intermetallic Cu3Ir4Sn2 [P-3m1, no. 164] (using the Cu3Ir4Ge2 cell parameters) was studied in r2SCAN (remark: without LO-TO splitting), where its highest Γ-point phonon frequency equals 264 cm⁻¹. strontium platinum oxide (Sr3PtO4) [I4/mmm, no. 139] (using the Ba3PtO4 cell parameters) was studied in DD-r²SCANH, where its calculated minimum direct band gap equals 4.215 eV. PdCu2 [C2/m] (+2.4% uniaxial strain along [100]) was studied in PBEsol, where its V/N equals 12.6 Å^3/atom. Within HSE06, GaAlIn3Sc3N8 [P2/m, no. 10] is found to have a calculated energy gap of 2.52 eV. Within PET-OMat-S (machine-learned potential), ordered GeSe0.75S0.25 [Cm, no. 8] is found to have an enthalpy of formation of -0.18 eV atom⁻¹. Within MACE-MPA-0 (machine-learned potential), scandium titanium phosphide (ScTiP) [P4/nmm, no. 129] is found to have a V/N of 16.4 Å^3/atom. zirconium selenide (Zr2Se) [Cmcm, no. 63] was studied in GFN1-xTB (tight binding) (remark: doubtful: it relaxed to a cell whose proportions differ from the given one's by over 8%), where its calculated energy gap equals 0.00 eV. AlGaMgSeS2Te [P1, no. 1] was studied in HISS, where its V/N equals 25.3 Å^3/atom. Within r2SCAN, potassium magnesium cadmium arsenide (KMg2Cd2As3) [R-3m, no. 166] is found to have a hole effective mass (harmonic mean over directions) of 0.120 m0. Ga2SiTe [I-42d, no. 122] was studied in TM, where its electron effective mass equals 0.33 m0. ordered W2Si0.25Ge0.75 [P422, no. 89] was studied in LDA, where its density of states within about 0.4 eV of the Fermi energy equals 0.662 states/eV per atom. tin lead silicide (Sn2PbSi) [C2/m, no. 12] was studied in optB86b-vdW (remark: doubtful: it includes the strain energy of another functional's geometry), where its enthalpy of formation equals 0.26 eV atom⁻¹. Nb4Hf2CN5 [P3m1, no. 156] was studied in PBEsol+DMFT, where its calculated energy gap equals 0.00 eV. lithium mercury nitride (LiHgN) [R3m, no. 160] was studied in mTASK, where its density of states within about 0.2 eV of the Fermi energy equals 0.226 states/eV per atom. Within r²SCAN+rVV10, barium indium iron fluoride (BaInFeF6) [P3m1, no. 156] is found to have a V/N of 14.6 Å^3/atom. Within HSE06, VTa2SiC4 [P3m1, no. 156] (using the Ta2NbSiC4 cell parameters) (remark: without LO-TO splitting) is found to have a highest Γ-point phonon frequency of 655 cm⁻¹. tetragonal KN3 [I4/mcm] was studied in LDA, where its V/N equals 14.7 Å^3/atom. Experiment gives KN3 (I4/mcm) a volume of 16.62 Å³/atom (diffraction). cadmium magnesium telluride (CdMg2Te3) [Imm2, no. 44] was studied in LDA, where its calculated energy gap equals 1.62 eV. rhodium nickel phosphide (RhNiP) [P4/nmm, no. 129] was studied in PBEsol, where its phonon resistivity ρph perpendicular to c at T = 300 K equals 15.58 μΩ·cm, its phonon resistivity ρph parallel to c at T = 300 K equals 17.48 μΩ·cm, its electron-phonon coupling constant λ equals 0.143 and its average distance an electron travels between collisions at 300 K equals 19.72 nm. BiBaAsO6 [P312, no. 149] (using the SrBiAsO6 cell parameters) was studied in PBEsol, where its lowest Γ-point phonon frequency excluding acoustic modes (imaginary reported as negative) equals 73.59 cm⁻¹, its average high-frequency dielectric constant equals 4.308, its directionally averaged long-wavelength refractive index equals 2.075 and its refractive index difference ne − no equals -0.309. MoS3 [Imma] (-2% biaxial strain in the (001) plane) was studied in GFN1-xTB (tight binding), where its density of states within about 0.2 eV of the Fermi energy equals 0.592 states/eV per atom, its total energy per atom referenced to zero strain equals 8.566 meV/atom and its mean in-plane normal stress in the tension-positive convention equals -3.298 GPa. Within r2SCAN, intermetallic La3RuZn2 [P4/mmm, no. 123] ((001)-plane biaxial strain: -2.4%) (remark: without LO-TO splitting) is found to have a highest Γ-point phonon frequency of 130 cm⁻¹. intermetallic TiMo5Ir2 [P-4m2, no. 115] was studied in MACE-MPA-0 (machine-learned potential), where its enthalpy of formation equals -0.22 eV atom⁻¹. Within HSE06, ZnSiN2 [I-42d] (+1% biaxial strain in the (110) plane) is found to have a V/N of 10.4 Å^3/atom.